ThCr2Si2-type CeIr2Si2: calculated and measured properties

Lattice constant c
- calculated, PBEsol: 10.03 Å
- measured: 10.17 Å (diffraction)

Lattice constant a
- calculated, PBEsol: 4.056 Å
- measured: 4.088 Å (diffraction)

Volume
- calculated, PBEsol: 16.51 Å³/atom
- calculated, r2SCAN: 17 Å³/atom
- calculated, PBE: 17.04 Å³/atom
- calculated, PET-OMat-S (machine-learned potential): 17.05 Å³/atom
- measured: 17.00 Å³/atom (diffraction)